Computed values

CoNiCl6 in P-31m, trigonal | rev-vdW-DF2 | volume 21 Å³ per atom
CuNi2AuIn2 in Cmmm, orthorhombic, ε_[001] = -1.5%, uniaxial | PET-OMAD-S (machine-learned potential) | volume 17 Å³ per atom
thortveitite (Sc2Si2O7) in C2/m, monoclinic | r2SCAN | volume 12 Å³ per atom [observed: volume 11.47 Å³/atom (diffraction)]
TiPtAg2 in P21/m | r2SCAN+rVV10 | volume 16 Å³ per atom
Y2CuPtGa4Al8 in I4/mmm | SevenNet-l3i5 (machine-learned potential) | volume 18 Å³ per atom
Sc5Ni in C2/m, monoclinic, at 2 GPa | PET-OMat-S (machine-learned potential) | volume 21 Å³ per atom
COS in R3m, at 3 GPa | r2SCAN+D3(BJ) | volume 17 Å³ per atom
NaSrHfNbO6 in P4/nmm | r2SCAN | volume 13 Å³ per atom
HfPt2SSe5 in P3m1, trigonal | LDA | volume 20 Å³ per atom
MgZnS2 in Pmc21, orthorhombic | PBEsol | volume 21 Å³ per atom
alpha-Sr2CrO4 in I4/mmm, tetragonal, ↑↑↓ | PBEsol | volume 13 Å³ per atom [observed: Sr2CrO4 (Pna21): volume 14.80 Å³/atom (diffraction)]
Y5LiIn4 in P4/mmm, tetragonal, at 1 GPa | r2SCAN | volume 26 Å³ per atom
Li4Ba2SrCaP4 in C2/m, monoclinic, ε_[100] = -1.5%, uniaxial | PBEsol | volume 22 Å³ per atom
chalcopyrite AgAlS2, at 1 GPa | r2SCAN | volume 21 Å³ per atom [observed: AgAlS2 (I-42d) at ambient pressure: volume 20.80 Å³/atom (diffraction)]
Fe3C in R-3c, spins parallel | LDA | volume 9 Å³ per atom [observed: Fe3C (Pnma): volume 9.67 Å³/atom (100 K, diffraction)]
Ta5W3 in R32, rhombohedral, ε_[0001] = +1%, uniaxial | CHGNet 0.3.0 (machine-learned potential) | volume 18 Å³ per atom
Ru2Cu3 in R-3m, rhombohedral | HSEsol | volume 12 Å³ per atom
NbRu5CoAl5 in I-4m2, tetragonal | PBEsol | volume 13 Å³ per atom
CuBi2S4 in C2/m, monoclinic | HSE06 | volume 23 Å³ per atom
MnFeGe in Pmmn, orthorhombic, at 2 GPa | r2SCAN | volume 13 Å³ per atom
Cr4AgCdSe8 in F-43m, cubic | HSE06 | volume 22 Å³ per atom
TiNi5Cu2 in I4/mmm, tetragonal, biaxial ε_∥ = -0.8%, (001) plane | HSE12 | volume 11 Å³ per atom
Zr2CrRh in Cmmm, orthorhombic | r2SCAN | volume 18 Å³ per atom
Mo7Al in Fm-3m | PBEsol | volume 15 Å³ per atom